DFT results

beta-K2SO4-type Ba<sub>2</sub>O<sub>4</sub>Si (r2SCAN-optimized structure) was studied in an optimally tuned hybrid with spin-orbit coupling, where its computed E<sub>g</sub> (direct) equals 7.69 eV.
Within rev-vdW-DF2, C15 CePt<sub>2</sub> is found to have a unit cell dimension a of 7.722 Å. When it is measured, a = 7.73 Å (MgCu2 type (C15), X-ray diffraction).
Within HSEsol, copper metaborate B<sub>2</sub>CuO<sub>4</sub> is found to have a net magnetization of 0.1 Bohr magnetons per atom.
BRe<sub>3</sub> (space group Cmcm, No. 63) was studied in r²SCAN0 (remark: from a calculation that gave no moduli), where its elastic stiffness c11 equals 660 GPa, its elastic stiffness c12 equals 310 GPa, its elastic stiffness c13 equals 332 GPa, its elastic stiffness c33 equals 638 GPa, its elastic stiffness c44 equals -31.6 GPa and its elastic stiffness c66 equals 264 GPa.
Within HSEsol, wolframite-type MnO<sub>4</sub>W is found to have a maximum phonon frequency at Γ with the non-analytical term correction of 917 cm⁻¹.
Cu (space group Fm-3m, No. 225) was studied in BLYP, where its average volume per atom equals 13 Å3/atom. As measured, it has a volume of 11.81 Å³/atom (diffraction).
Mg2Pb (space group Fm-3m) (on the r2SCAN structure) was studied in LC-ωPBE, where its computed E<sub>gap</sub> equals 3.6 eV.
CCoO<sub>3</sub> (space group R-3c, No. 167) was studied in r2SCAN meta-GGA, where its unit cell dimension a equals 4.653 Å and its lattice parameter c equals 14.821 Å. When it is measured, a = 4.658, c = 14.958 Å (calcite type (cobalticalcite), 299 K, X-ray diffraction).
Sc2Al (space group P63/mmc) was studied in AM05, where its average volume per atom equals 21 Å3/atom.
Within DFT-LDA, BrFeO<sub>5</sub>Te<sub>2</sub> (space group P2<sub>1</sub>/c, No. 14) (remark: it relaxed far from the starting structure) is found to have a unit cell dimension a of 13.320 Å, a length of lattice vector b of 6.440 Å, a lattice parameter c of 13.848 Å and a β of 112.65 deg.
Within r²SCAN+U, crednerite CuMnO<sub>2</sub> is found to have a G (polycrystalline average) of 45.5 GPa, a Young's modulus (isotropic average) of 122 GPa, a Poisson's ratio (polycrystalline average) of 0.342, an elastic stiffness c11 of 134 GPa, an elastic stiffness c12 of 57.5 GPa and an elastic stiffness c13 of 91.1 GPa.
layered LiO<sub>2</sub>V was studied in r²SCAN+D3, where its formation energy equals -2.6 eV per atom.